First-principles data

HSE06@PBE gives the point defect C_{N} (site 2 of 2) in monoclinic NaAgN2O4 [Cm] (dopant: C, 25%) (remark: doubtful) a computed maximum gap around the Fermi energy of 2.007 eV.

When undoped Ga2PAs (alloy, F-43m) is measured, the band gap is 2.0 eV (300 K). DFT (r2SCAN) gives the point defect V_{Ga}⁰ (site 5 of 6) in trigonal Ga2PAs [P3m1] (calculated in a cell of 36 atoms) a computed maximum gap around the Fermi energy of 1.232 eV and a computed ε(lowest unoccupied) − ε(highest occupied) of 0.000 eV.

HSE06@PBE predicts that HfSn3O8 [C2/m] has a computed maximum gap around the Fermi energy of 3.986 eV and a computed ε(lowest unoccupied) − ε(highest occupied) of 3.986 eV.

PBE+D4 predicts that trigonal Ga2AlSb3 [P3m1] has a computed maximum gap around the Fermi energy of 0.287 eV and a computed ε(lowest unoccupied) − ε(highest occupied) of 0.287 eV.

HSE06@PBE gives tetragonal ZnAlGaSe4 [I-4] a computed maximum gap around the Fermi energy of 2.881 eV and a computed ε(lowest unoccupied) − ε(highest occupied) of 2.881 eV.

LAK predicts that the point defect V_{Ge}⁰ (site 6 of 6) in trigonal Ge2SeTe [P3m1] (calculated in a cell of 36 atoms) has a computed maximum gap around the Fermi energy of 0.644 eV and a computed ε(lowest unoccupied) − ε(highest occupied) of 0.000 eV.

In experiments on Al0.5In0.5P (alloy, F-43m), the smallest direct gap is 2.69 eV (film, 5 K). HSE06@PBE predicts that CuPt-ordered InAlP2 has a computed maximum gap around the Fermi energy of 2.039 eV and a computed ε(lowest unoccupied) − ε(highest occupied) of 2.039 eV.

HSEsol gives the point defect V_{S}⁰ in a sheet of PbS (calculated in a cell of 36 atoms) a computed maximum gap around the Fermi energy of 1.108 eV and a computed ε(lowest unoccupied) − ε(highest occupied) of 1.108 eV.